1. HfI₂N₂Zr (R3m, No. 160): PBE+D3(BJ) directionally averaged hole effective mass (harmonic mean) 0.625 m₀, GH 27.29 GPa, isotropic Young's modulus in the Voigt–Reuss–Hill (VRH) scheme 69.98 GPa, elastic stiffness c11 168.4 GPa, elastic stiffness c12 64.84 GPa
2. ClKO₃, slab model of the (010) surface, ~8 Å thick, outermost O replaced by Se: DFT (LDA) ionization energy 5.96 eV
3. PdIn (P4/mmm), Hg substituting for In, under +1% of biaxial strain in the (001) plane, 6.25% Hg: DFT-PBE lattice parameter a 3.339 Å, length of lattice vector c 3.247 Å, average distance from the impurity site to the 8 nearest atoms 2.925 Å, change in cell volume per atom -0.332 %
4. GeNa₂S₄Sr (I4̄2m, No. 121): DFT (LDA) volume 22.6 Å³/atom; vs measured: GeNa2S4Sr (R3c): volume = 23.15 Å³/atom (296 K, diffraction)
5. alpha-GeS, freestanding sheet, 2-layer: DFT (LDA) (remark: doubtful) CBM effective mass 0.27 m₀
6. S₈TaW₃, freestanding sheet: DFT-PBEsol density of states within about 0.4 eV of the Fermi energy 0.285 states/eV per atom
7. wolframite InO₄Ta, (001) face, 5.2 Å thick layer: DFT-PBE E_surf 1.10 J m-2
8. BrCsI₅RbSi (Imm2, No. 44), (010) face, 7.9 Å thick layer: DFT-PBEsol E_surf 0.08 J m-2
9. L10 PtFe (P4/mmm), (110) surface, 3.8 Å film: DFT-PBEsol nearest-neighbor distance averaged over all atoms 2.551 Å, extent of the slab's atomic coordinates along the surface normal 1.864 Å, minimum distance between any two atoms 2.536 Å
10. IrPdGe (P31m), Al substituting for Ge (next to 3 Ir and 6 Pd), 1 in 9: DFT-PBE density of states within about 0.4 eV of the Fermi energy 0.694 states/eV per atom
11. PbSeSnTe (R3m, No. 160), (112̄0) face, 8.8 Å thick layer: TPSS ionization energy 4.52 eV
12. ordered Al₀.₅Ga₀.₅Cl₃ (C2, No. 5): PET-OMat-S+D3(BJ) (machine-learned potential) bulk modulus K 20 GPa